ZrPtSe2Te2, sheet by HSEsol (remark: doubtful: the step to a band edge, which was taken from another method's bands, may not hold here) => EA 4.41 eV
Sc2Fe5C4 in Pbam by PBE => cell volume per atom 9.6 Å³ per atom
PbTiBa2O6 in P4/mmm, tetragonal by r2SCAN => cell volume per atom 14.3 Å³ per atom
L10 PtFe by PBE+rVV10L => cell volume per atom 13.8 Å³ per atom; vs measured: volume 13.80 Å³/atom (diffraction)